Simulation summary

crystal; space group; system; theory; remark; result; expt.
ordered Al1.5Ga0.5O3; Cm, No. 8; -; MACE-MPA-0+D3(BJ) (machine-learned potential); -; cell volume per atom 9.7 Å^3/atom; -
Si3GeSn2; Imm2; -; MACE-MPA-0 (machine-learned potential); without LO-TO splitting; highest optical phonon frequency at Γ 363 cm-1; -
(110)-oriented B2 RuTi surface; Pm-3m, No. 221; 17.2 Å slab; r2SCAN meta-GGA; -; surface energy 2.81 J/m²; -
Mn3FeCo4P4; Pm, No. 6; -; GGA-PBEsol; -; E_f -0.71 eV/atom; -
(110)-oriented BaGe5 surface; Imma, No. 74; 4.2 Å slab; WC; doubtful: it includes the strain energy of another functional's geometry; surface energy 0.51 J/m²; -
MoPt2-type VPt2; -; -; DFT-LDA; -; "DOS within ~0.2 eV of EF 0.725 states/eV per atom; Fermi-surface average of vF 4.425 10⁵ m/s"; -
(11-20)-oriented CuPt-ordered In0.5Ga0.5As surface; -; 10.4 Å slab; PBE+D3(BJ); -; calculated energy gap 0.80 eV; In0.5Ga0.5As (alloy): band gap 0.8 eV (polycrystal, 100 K, direct, n = 5e16 to 2.5e18 cm-3, photoconductivity)
BaAl4; I4/mmm, No. 139; -; GGA-PBEsol; -; "lattice constant a 4.527 Å; length of lattice vector c 11.24 Å; ρ_calc 3.534 g/cm3; average distance from each atom to its closest neighbor 2.841 Å; shortest interatomic distance 2.663 Å"; a = 4.54, c = 11.16 Å (body-centred tetragonal), density 3.54 g/cm³ (X-ray density)
ordered W0.5Mo0.5S1.75Te0.25; P3m1, No. 156; point defect As_{S} (site 5 of 7), 1-in-21 replacement; r²SCAN+D3(BJ); -; "lattice constant a 3.222 Å; length of lattice vector c 25.02 Å; ⟨d⟩ from the doped site to its 3 NNs 2.534 Å; volumetric strain based on volume per atom 0.122 %"; -
Pd6Bi3SbSe4; Cm, No. 8; -; GGA-PBE; -; E_f -0.36 eV/atom; -
(11-20)-oriented ZnGeN2 surface; R3m, No. 160; 8.0 Å slab; DFT-LDA; doubtful: it includes the strain energy of another functional's geometry; surface energy 1.49 J/m²; -
RuTeSe; Pmn21; (010) surface, 18.5 Å film; r²SCAN+rVV10; -; ionisation energy 4.76 eV; -
Ag6InSn; P4/mmm, No. 123; neutral point defect In_{Ag} (next to 8 Ag and 4 In), calculated in a cell of 32 atoms; GGA-PBE; -; "mean radial displacement of the defect's first coordination shell (positive outward) 0.040 Å; maximum host-atom displacement Δr_max 0.093 Å"; -
ordered Cd0.25Hg0.75Se0.25Te0.75; Cm, No. 8; -; SCAN; doubtful: it includes the strain energy of another functional's geometry; E_f -0.25 eV/atom; -
(111)-oriented cubic CeO2 surface; -; 6.3 Å slab; GGA-PBEsol; -; calculated minimum direct band gap 1.874 eV; bulk CeO2 (cubic fluorite, Fm-3m): smallest direct gap 3.27 eV (powder, UV-vis absorption)
rock-salt ZrN; -; neutral point defect V_{Zr}, 32-atom host supercell, Zr-rich regime; PET-OMat-S (machine-learned potential); -; defect formation energy 3.02 eV; -
Si6Ge5Sn; P3m1, No. 156; point defect Mn_{Si} (site 4 of 6), 1-in-18 replacement; DFT-LDA; doubtful: it includes the strain energy of another functional's geometry; substitution energy E_sub 2.03 eV; -
Sb2SSeTe; R3m; -; r²SCAN+rVV10; -; conduction-band effective mass 0.13 m_0; -
(100)-oriented NbP2 surface; C2/m, No. 12; 7.7 Å slab; GGA-PBEsol; doubtful; WF 3.79 eV; -
(110)-oriented zinc-blende GaP surface; F-43m, No. 216; 5.8 Å slab; GGA-PBEsol; -; electron affinity χ 5.10 eV; electron affinity 3.45 eV (single crystal, (110) face, cleaved surface, approximate preliminary value, photoemission)
Hf3TiN2; Amm2; (010) surface, 7.5 Å film; GGA-PBEsol; -; WF 3.63 eV; -
B2 CoAl; Pm-3m; (110) surface, 6.0 Å film; GGA-PBE; -; WF 4.83 eV; -
ordered InGa0.5Al0.5O3; P1, No. 1; neutral point defect V_{O} (next to 3 In), calculated in a cell of 30 atoms; GGA-PBEsol; -; "calculated largest eigenvalue gap in the neighborhood of the Fermi level 1.905 eV; calculated gap between the highest occupied and lowest unoccupied levels 1.905 eV"; -
(10-11)-oriented AuAg surface; R-3m, No. 166; 5.0 Å slab; GGA-PBE; -; calculated energy gap 0.00 eV; -